Computed values

Formula & Space group & Theory & Remark & Result & measured \\
\hline
Ho2SiI2 & R-3m & r²SCAN+rVV10 & 4f levels left out & computed direct gap Eg^dir 0.58 eV; computed band gap with SOC 0.09 eV; computed spin-orbit-corrected direct band-gap energy 0.56 eV & - \\
C19H18ClNO & P-1 & HSE & - & computed direct gap Eg^dir 3.69 eV; computed band gap with SOC 3.69 eV & - \\
F6Fr2IrRb & Fm-3m & HSE & - & computed direct gap Eg^dir 4.58 eV; computed band gap with SOC 4.08 eV; computed spin-orbit-corrected direct band-gap energy 4.13 eV & - \\
CaCu3Ga2O12Ta2 & Pn-3 & HSE & - & computed direct gap Eg^dir 3.83 eV; computed band gap with SOC 3.82 eV & - \\
B2BaBe2F2MgO6 & P-3c1 & r²SCAN & - & computed direct gap Eg^dir 7.18 eV & - \\
MgPtSc2O6 & R-3 & HSE & - & computed direct gap Eg^dir 3.97 eV; computed band gap with SOC 4.00 eV; computed spin-orbit-corrected direct band-gap energy 4.00 eV & - \\
yttrium oxide fluoride (YOF) & P21/c & GW (G0W0 from r²SCAN) & - & computed direct gap Eg^dir 7.65 eV; quasiparticle weight at the valence band maximum 0.79; quasiparticle weight at the conduction band minimum 0.87; computed band gap with SOC 7.51 eV; computed spin-orbit-corrected direct band-gap energy 7.65 eV & YOF (R-3m): band gap 7.2 eV (powder) \\
AsBrCd3I2 & Pm & HSE & - & computed direct gap Eg^dir 1.86 eV; computed band gap with SOC 1.79 eV; computed spin-orbit-corrected direct band-gap energy 1.79 eV & - \\
Al2La4O9 & P21/c & HSE & - & computed direct gap Eg^dir 5.84 eV; computed band gap with SOC 5.83 eV & - \\
C13H8Br2ClN3O2 & P-1 & HSE & - & computed direct gap Eg^dir 2.98 eV; computed band gap with SOC 2.92 eV & - \\
K2O6OsTl3 & C2/m & HSE & - & computed direct gap Eg^dir 0.29 eV & - \\
CuCoTeO6 & Pc & HSE & - & computed direct gap Eg^dir 2.17 eV; computed band gap with SOC 2.01 eV & - \\
GdLa5N6 & P1 & HSE & - & computed direct gap Eg^dir 1.64 eV & - \\
F2NbRb5S4 & Amm2 & HSE & - & computed direct gap Eg^dir 3.62 eV; computed band gap with SOC 3.62 eV & - \\
LiIO3 & P42/n & HSE & - & computed direct gap Eg^dir 5.26 eV; computed band gap with SOC 5.17 eV; computed spin-orbit-corrected direct band-gap energy 5.22 eV & LiIO3 (P63): band gap 4.37 eV (298 K) \\
HgAuI3 & P-1 & r²SCAN+rVV10 & - & computed direct gap Eg^dir 1.80 eV; computed band gap with SOC 1.43 eV & - \\
Cs2RbBiF6 & Fm-3m & HSE & - & computed direct gap Eg^dir 6.29 eV; computed band gap with SOC 5.34 eV; computed spin-orbit-corrected direct band-gap energy 5.36 eV & - \\
Cs2OsCl4F2 & I4/mmm & HSE & - & computed direct gap Eg^dir 2.13 eV & - \\
F5InSn & Immm & HSE & - & computed direct gap Eg^dir 4.86 eV; computed band gap with SOC 3.62 eV; computed spin-orbit-corrected direct band-gap energy 4.84 eV & - \\
Ba3SrNb2O9 & P-3m1 & HSE & - & computed direct gap Eg^dir 4.50 eV; computed band gap with SOC 4.43 eV & - \\
AcCsNb2O7 & P4/mmm & r²SCAN & - & computed direct gap Eg^dir 2.32 eV; computed band gap with SOC 2.02 eV & - \\
Rb2Sr(SeO3)2 & R-3m & HSE & - & computed direct gap Eg^dir 5.78 eV; computed band gap with SOC 5.72 eV & - \\
RbS4U & C2/c & HSE & - & computed direct gap Eg^dir 1.85 eV & - \\
Zn2(O2)F4 & C2/m & HSE & - & computed direct gap Eg^dir 5.05 eV & - \\